[DFT-LDA] GaAlN2 (R-3m), (11-20) surface, 5.9 Å film (remark: doubtful: the gap is so narrow that the bands may be crossed or inverted): calculated VBM–CBM gap = 0.06 eV
[GFN1-xTB (tight binding)] NbMoS4 (Cm, no. 8): electronic density of states near the Fermi level (within about 0.4 eV) = 0.584 states/eV per atom
[r2SCAN+rVV10] A15 Mo3Al (Pm-3n), neutral Mo vacancy, 32-atom cell: electronic density of states near the Fermi level (within about 0.4 eV) = 0.537 states/eV per atom
[r2SCAN+D3(BJ)-ATM] In3GaSe3S (P3m1), As substituting for S, under -3% of biaxial strain in the (0001) plane (on the ordered crystal's own axes), 1 in 4 (remark: doubtful: the moment doesn't fit the electron count, so bands are partly filled on this k-mesh): total magnetic moment per cell = 0.545 μ_B, largest single-site spin moment (m_max) = 0.070 μ_B
[GGA-PBEsol] RbAsF6 (R-3, no. 148), (11-20) surface plane, 3.8 Å thick film: calculated direct gap Eg,dir = 5.588 eV
[HSE06@PBE] Cd2SeTe (P3m1): calculated largest energy gap near the Fermi level = 0.898 eV, calculated highest occupied to lowest unoccupied eigenvalue gap = 0.898 eV
[GGA-PBEsol] GeSi3C3Sn (R3m, no. 160): K0 = 139 GPa
[DFT-LDA] PbF2 (Fm-3m, no. 225), (111) surface plane, 13.8 Å thick film: calculated VBM–CBM gap = 4.12 eV [observed: bulk PbF2 (Fm-3m): band gap = 5.84 eV (298 K, reflectance)]
[GGA-PBEsol] BaPbSr2Sn4O12 (P4/mmm, no. 123): CBM effective mass = 0.20 m_e
[r²SCAN] Ti2PtNiSi2 (Pmn21, no. 31), Pt-site Ag (Ag_{Pt}), 1 of 4 replaced: substitution energy E_sub = 2.77 eV
[DFT-LDA] RbSn2AsBr2 (P-6m2), Se substituting for Br, 1 in 8 (remark: doubtful: it includes the strain energy of another functional's geometry): substitution energy E_sub = 1.25 eV
[WC] ordered Nb0.5Ta0.5Al3 (Cmmm, no. 65), Al-site Cd (Cd_{Al}) (site 2 of 3), 1 of 24 replaced (remark: doubtful: it includes the strain energy of another functional's geometry): substitution energy E_sub = 0.99 eV
[GGA-PBEsol] CdHgZn2Se2S2 (Pm, no. 6): CBM effective mass = 0.06 m_e
[r²SCAN] InCu3O2 (R-3m), neutral O vacancy, 24-atom cell, from the pure elements: defect formation energy = 2.42 eV
[PBEsol+D3(BJ)] Sn2S3Se (R-3m), Bi substituting for Se, 1 in 4 (remark: doubtful): total magnetic moment per cell = 0.332 μ_B, largest single-site spin moment (m_max) = 0.089 μ_B
[GGA-PBEsol] Sn3H, 2D sheet: E_vac − E_CBM = 4.51 eV
[DFT-LDA] PtGe2 (Pnnm, no. 58), (010) surface plane, 12.4 Å thick film: electronic density of states near the Fermi level (within about 0.2 eV) = 0.443 states/eV per atom
[PBE+D3(BJ)] TaSeS (R3m, no. 160), 2D sheet, 1-layer-thick film: average nearest-neighbor distance = 2.514 Å, separation of the outermost nuclei along the surface normal = 3.244 Å, lattice parameter a = 3.375 Å
[PBE+D3(BJ)] 1T-TiSe2 (P-3m1, no. 164): lattice parameter a = 3.481 Å, unit-cell parameter c = 5.850 Å, theoretical density = 5.568 g/cm3, average nearest-neighbor distance = 2.541 Å, mean interlayer distance = 5.849 Å [observed: a = 3.54, c = 5.99 Å (CdI2 type (C6)), density = 5.26 g/cm³ (hexagonal)]
[r²SCAN] Ag2Sb2TeSe3 (I4/mmm, no. 139): formation energy = -0.12 eV per atom
[PET-MAD-S 1.6 (machine-learned potential)] ordered K0.5Rb0.5Au (Fm-3m, no. 225): volume per atom = 31.8 Å3/atom
[GGA-PBEsol] In2GaAl2P5 (R3m, no. 160), (11-20) surface plane, 6.0 Å thick film: IP = 5.49 eV
[GGA-PBE] hcp Ru (P63/mmc), neutral Ru vacancy, 36-atom cell: average outward displacement of the defect's nearest neighbors = -0.002 Å, largest displacement of a host atom = 0.027 Å
[r2SCAN+D3(BJ)] BiSeI (Pnma), S substituting for I, 1 in 8: lattice parameter a = 8.792 Å, unit cell dimension b = 4.216 Å, unit-cell parameter c = 10.60 Å, average bond length at the dopant site (2 nearest neighbors) = 2.786 Å, relative change in mean atomic volume = -1.446 %
[LDA (VWN)] hexagonal Pd2Ge (P-62m): calculated VBM–CBM gap = 0.00 eV
[MACE-MPA-0 (machine-learned potential)] Li12Cl9I2Br (C2/m, no. 12): formation energy = -1.76 eV per atom
[DFT-LDA] In2GaP3 (P3m1, no. 156), neutral native P interstitial (P_{i}), 24-atom simulation cell, with respect to the elemental phases (remark: doubtful: it includes the strain energy of another functional's geometry): defect formation energy = 2.46 eV
[MACE-MPA-0 (machine-learned potential)] ordered Zr0.5Ti0.5O2 (I-4m2, no. 119), (100) surface plane, 7.8 Å thick film: specific surface energy = 0.54 J/m2
[r²SCAN] B2 CoAl (Pm-3m): electronic density of states near the Fermi level (within about 0.2 eV) = 0.353 states/eV per atom, average Fermi velocity = 2.945 10⁵ m/s
[WC] NiSi2, (111) thin film, thickness of about 12 Å, with substitution of the outermost Si by Ti: net spin moment = 0.00 Bohr magnetons per atom
[PBE+D3(BJ)] ordered Mg0.5Zn0.5Cl2 (C2/m, no. 12): K0 = 23 GPa
[vdW-DF-cx] Mn3Ir, (0001) thin film, thickness of about 8 Å, with substitution of the outermost Mn by Al: vacuum work function = 4.59 eV